Simulation summary

Ta5AlC2 (P-6m2); DFT-PBEsol; mean atomic volume: 14.5 Å³ per atom
tetragonal PtCo6Rh (P4/mmm), -4.5% biaxial strain in the (100) plane; DFT-PBEsol; mean atomic volume: 11.2 Å³ per atom
Fe3Pt12Al (P4/mmm); DFT-PBEsol; mean atomic volume: 14.4 Å³ per atom
rhombohedral perovskite CoLaO3; DFT-PBEsol; mean atomic volume: 10.8 Å³ per atom [expt.: CoLaO3 (Pm-3m): volume 11.15 Å³/atom (diffraction)]
orthorhombic Sr3SiSe (Imma); vdW-DF-C09; mean atomic volume: 35.8 Å³ per atom
tetragonal AlNbN (P4/nmm); r2SCAN+rVV10; mean atomic volume: 12.3 Å³ per atom
trigonal GaZn2Y3 (P-3m1); HSEsol; mean atomic volume: 22.2 Å³ per atom
MgPb3TeSe3 (Pm); DFT-PBEsol; mean atomic volume: 27.8 Å³ per atom
triclinic ordered Sn2Si2H3Cl5 (P-1); r2SCAN+D3(BJ); mean atomic volume: 25.2 Å³ per atom
monoclinic Sn2SiSe3S (Cm), Cm order with 56% unlike pairs; DFT-r2SCAN; mean atomic volume: 30.4 Å³ per atom
monoclinic C14H24Ge2 (C2/m); r2SCAN+D3(BJ); mean atomic volume: 9.8 Å³ per atom
BaAgZn2 (R-3m); vdW-DF-C09; mean atomic volume: 24.3 Å³ per atom
trigonal Bi3Ga3Au4 (P3m1); DFT-PBEsol; mean atomic volume: 23.0 Å³ per atom
rhombohedral Pb4MgS5 (R-3m); DFT-r2SCAN; mean atomic volume: 24.8 Å³ per atom
cubic PtBaGe (P2_13); PET-MAD-S 1.6 (machine-learned potential); mean atomic volume: 26.3 Å³ per atom [expt.: volume 25.59 Å³/atom (diffraction)]
tetragonal Ni12PtSn3 (P4/mmm); DFT-PBEsol; mean atomic volume: 12.2 Å³ per atom
rhombohedral LuNa3Cl6 (R-3); PET-OMAD-S+D3(BJ) (machine-learned potential); mean atomic volume: 24.4 Å³ per atom
C38-type AlMnGe, +1% uniaxial strain along [100]; DFT-HSE06 (remark: doubtful); mean atomic volume: 16.7 Å³ per atom [expt.: unstrained AlMnGe (P4/nmm): volume 15.15 Å³/atom (diffraction)]
monoclinic C2H6Cd (P2_1/c); PET-OMAD-S+D3(BJ) (machine-learned potential); mean atomic volume: 9.3 Å³ per atom [expt.: volume 11.16 Å³/atom (150 K, diffraction)]
orthorhombic AuCrSc2C (Cmmm), spins up-up-down; DFT-r2SCAN (remark: doubtful); mean atomic volume: 16.1 Å³ per atom
orthorhombic ZnAl5Y4 (Amm2); MACE-MPA-0 (machine-learned potential); mean atomic volume: 22.0 Å³ per atom
Sc4As2SbSe (P2/m), +3.6% biaxial strain in the (001) plane; DFT-PBEsol; mean atomic volume: 21.8 Å³ per atom
monoclinic Al2Ga4NSb5 (Pm); DFT-r2SCAN; mean atomic volume: 25.8 Å³ per atom
orthorhombic Co8Ir3Fe3 (Cmmm); DFT-r2SCAN (remark: doubtful); mean atomic volume: 12.0 Å³ per atom
IrPt (I41/amd); SevenNet-0 (machine-learned potential); mean atomic volume: 15.2 Å³ per atom
Fe3O4 (Cmcm), at 10 GPa; DFT-r2SCAN (remark: not the ground state); mean atomic volume: 9.4 Å³ per atom [expt.: Fe3O4 (Fd-3m) at ambient pressure: volume 10.57 Å³/atom (diffraction)]
orthorhombic Al4B3P7 (Imm2); PET-MAD-S 1.6 (machine-learned potential); mean atomic volume: 16.4 Å³ per atom
hexagonal Bi5Ta3In (P6/mmm), -3% biaxial strain in the (10-10) plane; DFT-PBEsol; mean atomic volume: 26.7 Å³ per atom
rhombohedral Ni2TiSi3 (R3m), at 1.5 GPa; PET-OMAD-S (machine-learned potential); mean atomic volume: 13.4 Å³ per atom
orthorhombic Mg2C3 (Pnnm); DFT-r2SCAN; mean atomic volume: 12.5 Å³ per atom
La4Zn2Ga (R-3m); DFT-HSE06; mean atomic volume: 29.5 Å³ per atom
tetragonal SnAg6SO8 (I4_1/amd), +2% biaxial strain in the (110) plane; DFT-PBEsol; mean atomic volume: 14.3 Å³ per atom